Calculated properties

* vacancy-ordered double perovskite Cs2PtCl6 (Fm-3m): PET-MAD-S 1.6 (machine-learned potential) atomic volume 31 Å³/atom; vs observed: volume = 29.41 Å³/atom (diffraction)
* tetragonal CaC2 (I4/mmm): PBE atomic volume 16 Å³/atom; vs observed: CaC2 (P-1): volume = 16.32 Å³/atom (diffraction)
* tetragonal Mg2AgPdSb2 (P-4m2): PBEsol atomic volume 21 Å³/atom
* tetragonal In2Ni (I4/mcm): r2SCAN atomic volume 19 Å³/atom
* CsCl-type SiRu (Pm-3m): PBEsol atomic volume 12 Å³/atom
* CaSr2Bi2 (P-3m1): PET-OMAD-S (machine-learned potential) atomic volume 37 Å³/atom
* anti-CdI2-type Ti2O: PBEsol atomic volume 12 Å³/atom
* tetragonal BaAgSF (P4/nmm): PET-OMAD-S (machine-learned potential) atomic volume 20 Å³/atom
* rutile-type IrO2, pressure: 3 GPa: PBEsol atomic volume 11 Å³/atom; vs observed: IrO2 (P42/mnm) at ambient pressure: volume = 10.68 Å³/atom (diffraction)
* CrW (Pm-3m): LDA atomic volume 13 Å³/atom
* tetragonal MgZn2O3 (I-4m2): PBE+D3(BJ) atomic volume 12 Å³/atom
* Li2CaGeO4 (I-42m), +1.5% biaxial strain in the (001) plane: PBE atomic volume 12 Å³/atom; vs observed: unstrained Li2CaGeO4 (I-42m): volume = 10.89 Å³/atom (diffraction)